Simulation summary

Compound	Symmetry	Case	Method	Remark	Result	lab value
Zr3Se2S4	P-1	+1% biaxial strain in the (001) plane, other dimensions held	r2SCAN+D3(BJ)	-	theoretical minimum vertical band gap 1.504 eV	-
trigonal ordered Mg₀.₅Zn₀.₅Se	No. 156	P3m1 ordering, 12% unlike pairs	GGA-PBEsol	-	theoretical energy band gap 1.64 eV	-
hexagonal Co₃Rh	No. 187	-	PET-OMat-S (machine-learned potential)	-	formation energy 0.04 eV atom⁻¹	-
trigonal ordered YGa₀.₇₅Al₀.₂₅N₂	No. 156	-	PET-OMat-S (machine-learned potential)	-	C44 28.83 GPa; νH 0.342; longitudinal wave velocity of the polycrystalline aggregate 6.078 km s⁻¹; S-wave velocity of the polycrystalline material 2.982 km s⁻¹; θD from the mean sound velocity 405.6 K	-
hexagonal WZrSe₄	No. 187	-	PBE+D3(BJ)	-	theoretical energy band gap 0.00 eV	-
rhombohedral Ti₂TaWCo₈	No. 160	+1% (0001) biaxial strain	SevenNet-0 (machine-learned potential)	-	strain energy Es 2.253 meV/atom; ⟨σ∥⟩ (tension positive) 2.871 GPa	-
orthorhombic RhIrO₄	No. 65	-	GGA-PBE	without LO-TO splitting	highest optical phonon frequency at Γ 719 cm-1	-
tetragonal ordered Ba₀.₅Sr₀.₅TiO₃	No. 123	-	GW (G0W0@PBE)	-	theoretical energy band gap 3.16 eV	Ba0.5Sr0.5TiO3 (alloy, Pm-3m): band gap 3.46 eV (film, optical absorption edge)
wurtzite mercuric telluride	No. 186	+1.5% (11-20) biaxial strain	DFT-LDA	without LO-TO splitting	highest optical phonon frequency at Γ 137 cm-1	HgTe (zinc blende, F-43m): highest zone-centre phonon 116 cm⁻¹ (film, 1.5 K, resonant Raman scattering)
monoclinic RuPdTi₂Ge₄	No. 6	-	SevenNet-0 (machine-learned potential)	-	formation energy -0.51 eV atom⁻¹	-
cadmium(II) iodide (CdI₂)	-	atomically thin sheet, -1.5% in-plane biaxial strain	HSE06@PBE	-	theoretical energy band gap 3.29 eV	-
tetragonal Sb₂S₂Te	No. 139	-	r²SCAN	doubtful	DOS near EF (about ±0.2 eV) 0.115 states/eV per atom	-
Au4SnBi	R3	at 8 GPa	PET-MAD-S 1.6 (machine-learned potential)	-	volume per atom 19.7 Å3/atom	-
BiInSe₂Te	-	atomically thin sheet	GGA-PBE	doubtful	ionization energy 5.91 eV	-
monoclinic ordered In₀.₃₇₅Ga₀.₆₂₅Te₀.₁₂₅Se₀.₈₇₅	No. 8	-	PBE+D4	doubtful: it includes the strain energy of another functional's geometry	formation energy -0.46 eV atom⁻¹	-
Cd5Se2Te3	I-4m2	-	HSEsol	-	theoretical energy band gap 1.28 eV	CdSe0.4Te0.6 (alloy): band gap 1.32 eV (minimum of gap versus composition)
trigonal ordered GaTe₀.₅Se₀.₅	No. 164	-	GW (G0W0@PBE)	-	theoretical energy band gap 0.98 eV	GaTe0.5Se0.5 (alloy, monoclinic, C2/m): band gap 1.8 eV (nanostructure, photoluminescence)
tetragonal Ba₂ZrSnO₆	No. 123	-	GGA-PBEsol	-	theoretical energy band gap 3.23 eV	BaZr0.5Sn0.5O3 (alloy, Pm-3m): band gap 4.2 eV (UV-vis diffuse reflectance at room temperature)
orthorhombic strontium metaplumbate (SrPbO₃)	No. 63	-	GGA-PBE	-	theoretical minimum vertical band gap 0.776 eV	SrPbO3 (Pnma): band gap 1.76 eV (optical)
tetragonal Rb₅Fe₂CrO₆	No. 122	-	PBE+U	-	a-axis length 8.763 Å; unit-cell parameter c 15.32 Å	-
tetragonal BaPbHf₂O₆	No. 123	-	GW (G0W0@PBE)	-	theoretical energy band gap 4.15 eV	-
tetragonal ordered Hg₀.₅Cd₀.₅S	No. 123	-	GGA-PBE	-	formation energy -0.37 eV atom⁻¹	-
trigonal B₂NAs	No. 156	-	PET-OMat-S (machine-learned potential)	-	formation energy 0.16 eV atom⁻¹	-
trigonal Li₂PtC₂	No. 164	ε_[11-20] = -0.5%, uniaxial	RPBE	-	DOS near EF (about ±0.2 eV) 0.017 states/eV per atom	-
hexagonal ordered YIn₀.₅Ga₀.₅O₃	No. 187	+2% strain along the [11-20] axis, no transverse cell relaxation	GGA-PBEsol	-	average nearest-neighbour interatomic distance 2.065 Å; shortest In–neighbor distance in the first coordination shell 2.091 Å; first-shell In bond distance (max.) 2.129 Å	-
tetragonal ordered Mn₃Sn₀.₅Ge₀.₅C	No. 123	+3% strain along the [001] axis, no transverse cell relaxation	GGA-PBE	-	average nearest-neighbour interatomic distance 2.091 Å; shortest Sn–neighbor distance in the first coordination shell 2.720 Å; first-shell Sn bond distance (max.) 2.873 Å	-
ScGe₂SbS₅	-	atomically thin sheet, +1% in-plane biaxial strain	GGA-PBE	doubtful	ionization energy 6.49 eV	-
InAlP2	P-4m2	-	GGA-PBE	without LO-TO splitting	highest optical phonon frequency at Γ 399 cm-1	-
orthorhombic copper(II) oxide (CuO)	No. 64	-2.4% (001) biaxial strain	DFT-LDA	-	DOS near EF (about ±0.2 eV) 0.799 states/eV per atom	-
rhombohedral Mg₂AsI	No. 160	+3% (0001) biaxial strain	PET-OMAD-S (machine-learned potential)	-	strain energy Es 12.80 meV/atom; ⟨σ∥⟩ (tension positive) 2.107 GPa	-
CdZnBr2I2	Pmm2	-	PBE+D3(BJ)+SOC	-	conduction-band effective mass 0.26 m0	-
Cs2AgAlH6	Fm-3m	-	GGA-PBEsol	-	volume per atom 14.0 Å3/atom	-